Calculated properties

| compound | space group | functional | volume per atom [Å³/atom] | experiment |
|---|---|---|---|---|
| Co1 Ru1 | P-3m1 | DFT (PBE) | 12.5 | - |
| ZrWSi4 | F222 | DFT (PBE) | 15.2 | - |
| C2 Hf2 N3 Nb2 Ti1 | Imm2 | r2SCAN meta-GGA | 11.1 | - |
| MgZn3O4 | Imm2 | rigid-ion Morse (force field) | 10.9 | - |
| Al1 In4 Sb5 | Cm | r2SCAN meta-GGA | 34.0 | - |
| In1 S2 Tl1 | I222 | DFT (PBEsol) | 24.7 | In1 S2 Tl1 (P63/mmc): volume 23.43 Å³/atom (diffraction) |
| Ti2Sn | P63/mmc | DFT (PBEsol) | 17.7 | volume 17.81 Å³/atom (diffraction) |
| MgZn2-type KAu2 | - | PET-MAD-S 1.6 (machine-learned potential) | 22.9 | volume 22.34 Å³/atom (diffraction) |
| Ge3 Si1 | P63mc | DFT (PBEsol) | 22.1 | - |
| YNbSe4 | P2/m | PBE+D3(BJ) | 24.2 | - |
| Al1 As2 Ga1 | P3m1 | PBE+D3 | 23.6 | - |
| C4 Ge1 Sn5 | I-4 | PET-OMat-S+D3(BJ) (machine-learned potential) | 18.1 | - |
| TiPt8 | I4/mmm | MEAM (force field) | 15.2 | volume 14.96 Å³/atom (diffraction) |
| L12 Ni3Fe | Pm-3m | EAM (force field) | 10.4 | volume 11.14 Å³/atom (diffraction) |
| KIn3 | Fm-3m | DFT (PBEsol) | 27.2 | - |
| gamma′-WCo3 | - | EAM (force field) | 12.3 | WCo3 (P63/mmc): volume 11.69 Å³/atom (diffraction) |
| Ba1 Hf2 O6 Pb1 | P4/mmm | r2SCAN meta-GGA | 14.2 | - |
| Al1 In3 O6 | R3 | DFT (PBE) | 12.2 | - |
| YNi2B2C | I4/mmm | r2SCAN meta-GGA | 10.7 | - |
| HfSnSi2O8 | I-4 | r2SCAN meta-GGA | 9.7 | - |
| As4P3I3 | Cm | PET-OMat-S+D3(BJ) (machine-learned potential) | 25.4 | - |
| Ge3 Ni2 Pd1 Pt1 Si1 | Pm | r2SCAN meta-GGA | 14.5 | - |
| Br1 I1 P2 Sn2 | Cm | DFT (PBEsol) | 28.6 | - |
| Ge1 Sn1 | P63/mmc | PET-OMat-S (machine-learned potential) | 25.4 | - |